First-principles data

We ran PBEsol on Zn2SeTe (P-4m2) (-1.2% biaxial strain in the (001) plane) and found that its transverse sound velocity vt of the polycrystalline aggregate is 2.143 km/s and its Debye temperature ΘD from the average sound velocity is 244.7 K. We ran PBEsol on O4SiSn (Cmmm, no. 65) and found that its transverse sound velocity vt of the polycrystalline aggregate is 4.688 km/s and its Debye temperature ΘD from the average sound velocity is 722.8 K. Experiment gives unstrained ZnTe (F-43m) a Debye temperature of 223 K. We ran PBEsol on zinc telluride (+2% uniaxial strain along [111]) and found that its transverse sound velocity vt of the polycrystalline aggregate is 2.057 km/s and its Debye temperature ΘD from the average sound velocity is 224.3 K. Measurements on CsCl (CsCl structure, Pm-3m) find a transverse speed of sound of 1.585 km/s (polycrystal, derived from elastic constants and density, VRH average) and a Debye temperature of 174 K (0 K, calorimetric, low-temperature limit, low-temperature specific heat). We ran PBEsol on cesium chloride (F-43m, no. 216) and found that its transverse sound velocity vt of the polycrystalline aggregate is 0.635 km/s and its Debye temperature ΘD from the average sound velocity is 56.19 K. We ran PBEsol on AlN4Sc3 (I4/mmm, no. 139) (-0.5% biaxial strain in the (001) plane) and found that its transverse sound velocity vt of the polycrystalline aggregate is 6.262 km/s and its Debye temperature ΘD from the average sound velocity is 940.9 K. When Al2PAs (P-4m2) (+1.5% biaxial strain in the (001) plane) is calculated with PBEsol, the transverse sound velocity vt of the polycrystalline aggregate is 3.744 km/s and the Debye temperature ΘD from the average sound velocity is 442.8 K. When AlGaSb2 (P-4m2) is calculated with PET-OMAD-S (machine-learned potential), the transverse sound velocity vt of the polycrystalline aggregate is 2.385 km/s and the Debye temperature ΘD from the average sound velocity is 257.3 K. When Sr4Te3S (Pm-3m) is calculated with PET-OMAD-S (machine-learned potential), the transverse sound velocity vt of the polycrystalline aggregate is 2.244 km/s and the Debye temperature ΘD from the average sound velocity is 229.7 K. When La3PbTe4 (Pm-3m, no. 221) is calculated with PET-OMAD-S (machine-learned potential), the transverse sound velocity vt of the polycrystalline aggregate is 1.399 km/s and the Debye temperature ΘD from the average sound velocity is 147.2 K. In the lab, Nb0.75V0.25 (alloy, Im-3m) shows a Debye temperature of 278 K (calorimetric). We ran PET-OMAD-S (machine-learned potential) on Nb3V (Fm-3m) and found that its transverse sound velocity vt of the polycrystalline aggregate is 1.457 km/s and its Debye temperature ΘD from the average sound velocity is 194.2 K. Measurements on unstrained Mg2Si (Fm-3m) find a Debye temperature of 578 K (from elastic constants, from measured elastic constants). We ran PBEsol on Mg2Si (Fm-3m) (-0.8% uniaxial strain along [111]) and found that its transverse sound velocity vt of the polycrystalline aggregate is 4.707 km/s and its Debye temperature ΘD from the average sound velocity is 560.4 K. When CdSe2Zn (Cm, no. 8) is calculated with PET-OMAD-S (machine-learned potential), the transverse sound velocity vt of the polycrystalline aggregate is 1.888 km/s and the Debye temperature ΘD from the average sound velocity is 215.5 K. We ran PET-OMAD-S (machine-learned potential) on MgSe4Zn3 (Cm, no. 8) and found that its transverse sound velocity vt of the polycrystalline aggregate is 2.151 km/s and its Debye temperature ΘD from the average sound velocity is 251.3 K. Experiment gives Al2Cu (I4/mcm) a Debye temperature of 402 K (single crystal, from elastic constants, pulse-echo-overlap elastic constants at 4.2 K). When Al2Cu (Immm, no. 71) is calculated with PBEsol, the transverse sound velocity vt of the polycrystalline aggregate is 2.653 km/s and the Debye temperature ΘD from the average sound velocity is 367.3 K. When C2VW (P-6m2, no. 187) is calculated with PBEsol, the transverse sound velocity vt of the polycrystalline aggregate is 3.268 km/s and the Debye temperature ΘD from the average sound velocity is 488.7 K. When AlGaN2 (P4/mmm, no. 123) (+0.75% uniaxial strain along [110]) is calculated with PBEsol, the transverse sound velocity vt of the polycrystalline aggregate is 5.585 km/s and the Debye temperature ΘD from the average sound velocity is 885.6 K. When Ca3S4Sr (Pm-3m, no. 221) is calculated with PBEsol, the transverse sound velocity vt of the polycrystalline aggregate is 3.651 km/s and the Debye temperature ΘD from the average sound velocity is 419.7 K. We ran PET-MAD-S 1.6 (machine-learned potential) on Tl2InGaSe4 (I-42m) and found that its transverse sound velocity vt of the polycrystalline aggregate is 1.366 km/s and its Debye temperature ΘD from the average sound velocity is 150.0 K. We ran PET-OMAD-S (machine-learned potential) on CdHg3S4 (Cm, no. 8) and found that its transverse sound velocity vt of the polycrystalline aggregate is 1.418 km/s and its Debye temperature ΘD from the average sound velocity is 162.9 K. When STeZn2 (P3m1, no. 156) (+2% biaxial strain in the (0001) plane) is calculated with PBEsol, the transverse sound velocity vt of the polycrystalline aggregate is 2.266 km/s and the Debye temperature ΘD from the average sound velocity is 260.6 K. When Rb2BrCl (P4/mmm) is calculated with PET-OMAD-S (machine-learned potential), the transverse sound velocity vt of the polycrystalline aggregate is 1.557 km/s and the Debye temperature ΘD from the average sound velocity is 154.0 K. When CsRb3F4 (Pm-3m) is calculated with LDA, the transverse sound velocity vt of the polycrystalline aggregate is 1.831 km/s and the Debye temperature ΘD from the average sound velocity is 219.4 K.